[r²SCAN] PaRu2Ga (P4/mmm): formation enthalpy = -0.64 eV/atom
[r2SCAN+U] CeCr(BO3)2 (R-3, no. 148): formation enthalpy = -2.97 eV/atom
[GGA-PBEsol] Nd2IrAg (P21/m, no. 11): formation enthalpy = -0.46 eV/atom
[GGA-PBEsol] Hf4N3 (R3m, no. 160): formation enthalpy = -1.62 eV/atom
[r2SCAN+rVV10] CuInSnSe4 (I-4, no. 82): formation enthalpy = -0.48 eV/atom
[r²SCAN] V2F7 (Imma): formation enthalpy = -3.18 eV/atom
[HSE] Cu2HgIn2S5 (Cm, no. 8): formation enthalpy = -0.55 eV/atom
[r²SCAN] TiPtZn2 (Fm-3m, no. 225): formation enthalpy = -0.52 eV/atom
[r²SCAN] V4C3 (Cmmm, no. 65): formation enthalpy = -0.58 eV/atom
[r2SCAN+rVV10] TaIr5 (P4/mmm, no. 123): formation enthalpy = -0.45 eV/atom
[HSE] c-diindium trioxide: formation enthalpy = -1.63 eV/atom; vs expt.: formation enthalpy -925.8 kJ/mol (298 K, Kubaschewski thermochemical tables)
[r²SCAN] Zr3Ni6Al2 (Im-3m, no. 229): formation enthalpy = -0.57 eV/atom
[r²SCAN] Al2Ti5N3 (R-3m): formation enthalpy = -1.42 eV/atom
[r²SCAN] LaCrTeO6 (P-31c, no. 163): formation enthalpy = -2.35 eV/atom
[r2SCAN+rVV10] RbSn2Sb2 (R-3m, no. 166): formation enthalpy = -0.25 eV/atom
[r²SCAN] WMo5 (Cmmm): formation enthalpy = 0.00 eV/atom
[r2SCAN+U] Na4Ni(PO4)2 (P21/c, no. 14): formation enthalpy = -2.31 eV/atom
[r²SCAN] Nb4N5 (I4/m, no. 87): formation enthalpy = -1.23 eV/atom
[r²SCAN] TaW (Cmmm): formation enthalpy = -0.06 eV/atom
[r²SCAN] AuCrSe2 (R-3m, no. 166): formation enthalpy = -0.56 eV/atom
[r²SCAN] Sc5OsZn4 (P4/mmm, no. 123): formation enthalpy = -0.45 eV/atom
[r²SCAN] YRuO4 (P21/c, no. 14): formation enthalpy = -2.30 eV/atom
[r2SCAN+rVV10] AgMg2AlTe4 (I-4, no. 82): formation enthalpy = -0.70 eV/atom
[r²SCAN] La2CdO2 (I4/mmm): formation enthalpy = -2.56 eV/atom
[r2SCAN+U] CaNiCrO(PO4)2 (Pnma, no. 62): formation enthalpy = -2.49 eV/atom
[r²SCAN] CsScO2 (Fd-3m, no. 227): formation enthalpy = -2.85 eV/atom
[r²SCAN] NbNi4 (I4/m, no. 87): formation enthalpy = -0.17 eV/atom
[r²SCAN] CaRh6B4 (P6/mmm, no. 191): formation enthalpy = -0.48 eV/atom
[r²SCAN] CoSnGe (F-43m, no. 216): formation enthalpy = 0.08 eV/atom
[r²SCAN] Pd6Se (Pnma): formation enthalpy = -0.04 eV/atom
[r²SCAN] LaCuGa2 (Cmmm, no. 65): formation enthalpy = -0.58 eV/atom
[r²SCAN] MgFeO4 (Cmcm): formation enthalpy = -1.59 eV/atom